DFT results

ZrRuPdSi2 (I-4m2) was studied in PBE, where its bulk resistivity × MFP, c direction equals 8.934 10⁻¹⁶ Ω m².
Experimentally, CsTe2O6 (R-3m) has a volume of 15.55 Å³/atom (298 K, diffraction). Within MACE-MPA-0 (machine-learned potential), CsTe₂O₆ (R3̄m, #166) (remark: doubtful) is found to have a V/N of 16 A^3/atom.
LaRhSn3 (I4mm) was studied in optB88-vdW, where its DOS near EF (about ±0.2 eV) equals 0.383 states/eV per atom.
Within PET-OMAD-S (machine-learned potential), Hg₃STe₂ (P3m1, #156) (remark: without LO-TO splitting) is found to have a highest-frequency Γ mode without LO–TO splitting of 239 cm-1.
Within r2SCAN, Ga₅InN₆ (P3m1, #156) is found to have a V/N of 12 A^3/atom.
Within PBEsol, CoGe₃Ni₂Si₃ (I4̄m2, #119) (constrained to the CoPd₃Ni₂Si₃ lattice) is found to have a DOS near EF (about ±0.2 eV) of 0.245 states/eV per atom.
Hf₂N₂O (Cmc2₁, #36) (constrained to the Ti₂N₂O lattice) was studied in PBEsol, where its bulk modulus B0 equals 168 GPa.
Al₄P₃As (Cm, #8) (+3.6% biaxial (001) strain at constant perpendicular cell length) was studied in PBE, where its strain energy per atom equals 29.76 meV atom⁻¹ and its mean biaxial stress (tension positive) equals 5.770 GPa.
GeBiSbSe₄ (R3m, #160) (+1.5% biaxial (0001) strain at constant perpendicular cell length) was studied in LDA, where its ⟨dNN⟩ equals 2.768 Å, its minimum first-shell distance around Se equals 2.670 Å and its maximum distance from Se to its first-shell neighbors equals 3.047 Å.
As measured, unstrained MnSb2S4 (Pnma) has a volume of 22.45 Å³/atom (diffraction). monoclinic MnSb2S4 (C2/m) (-0.75% biaxial strain in the (001) plane) was studied in r²SCAN+rVV10, where its V/N equals 23 A^3/atom.
K₃TaO₈ (I4̄2m, #121) (biaxial ε∥ = +1.5%, (001) plane) was studied in PET-OMAD-S (machine-learned potential), where its V/N equals 15 A^3/atom.
In experiments on unstrained TiO2 (anatase, I41/amd), the smallest direct gap is 3.5 eV. TiO2-II (Pbcn) (-3% uniaxial strain along [010], other dimensions held) was studied in PBE, where its calculated smallest direct gap equals 2.616 eV.
Experiment gives CdSiO3 (monoclinic, P21/c) a formation enthalpy of -1189 kJ/mol, or -2.465 eV/atom (298 K). Within SevenNet-l3i5 (machine-learned potential), cadmium metasilicate (Pmn2₁, #31) is found to have a formation energy per atom of -1.9 eV per atom.
Within PBE+D3(BJ), NaGaSeTe (P-6m2) (remark: without LO-TO splitting) is found to have a highest-frequency Γ mode without LO–TO splitting of 236 cm-1.
In experiments on Nd2NiO4 (P42/ncm), the ordered moment is 3.2 μB (for Nd, at 1.5 K, by neutron diffraction, on a polycrystal). Nd₂NiO₄ (I4/mmm, #139) (biaxial ε∥ = -1%, (110) plane) was studied in LAK, where its largest on-site spin moment equals 2.662 Bohr magnetons.
ZrTa3Nb4N8 (P3m1) (-0.5% biaxial strain in the (0001) plane) was studied in rev-vdW-DF2, where its DOS near EF (about ±0.4 eV) equals 0.226 states/eV per atom.